## WVNb [P-3m1], +1.8% shear deformation between [0001] and [1-100]
HISS results
remark: doubtful: it relaxed to a cell whose proportions differ from the given one's by over 8%
electronic density of states near the Fermi level (within about 0.2 eV): 0.761 states/eV per atom
E_strain: 1.202 meV atom⁻¹
τ: 1.260 GPa

## Rb3GaP2O8 [C2/m]
MACE-MPA-0 (machine-learned potential) results
formation enthalpy: -2.29 eV atom⁻¹

## CGeSi3 [R3m]
vdW-DF3-opt1 results
remark: doubtful: it includes the strain energy of another functional's geometry
formation enthalpy: 0.35 eV atom⁻¹

## Al5As2P3 [R3m], +1.5% biaxial strain parallel to (0001)
DD-r2SCANH results
calculated E_g: 2.35 eV

## BaSe2S [P-421m], -3% uniaxial strain along [100]
PET-OMat-S (machine-learned potential) results
remark: without LO-TO splitting
highest optical phonon frequency at Γ: 351 cm⁻¹

## FeCuSe2 [P-4m2]
LDA results
remark: not the ground state
total magnetic moment per atom: 0.85 μB/atom

## KAs4O6I [P6/mmm]
PBEsol results
cell volume per atom: 18.5 Å³ per atom
measured: volume 18.45 Å³/atom (diffraction)

## NaInF2Cl2 [P4/mmm]
PET-MAD-S 1.6 (machine-learned potential) results
remark: doubtful: the cell is unstable against strain in DFT
elastic tensor component C11: 140.0 GPa
elastic tensor component C12: 5.18 GPa
elastic tensor component C13: 12.74 GPa
elastic tensor component C33: 97.70 GPa
elastic tensor component C44: -40.76 GPa

## YZnIn5 [P4/mmm]
PET-OMAD-S (machine-learned potential) results
cell volume per atom: 23.6 Å³ per atom

## In2GaAl2As5 [R3m], at 1 GPa
r²SCAN results
calculated minimum direct band gap: 0.682 eV

## TlNiCoMn [F-43m]
HSE06 results
elastic tensor component C44: 70.37 GPa
largest atomic spin magnetic moment: 4.239 μB
Poisson's ratio (Voigt–Reuss–Hill average): 0.291
longitudinal sound velocity v_l (polycrystalline): 3.854 km/s
polycrystalline shear wave velocity: 2.091 km/s
Debye temperature from elastic wave velocities: 282.1 K

## NiCuAl2 [R3m]
OFR2 results
cell volume per atom: 12.6 Å³ per atom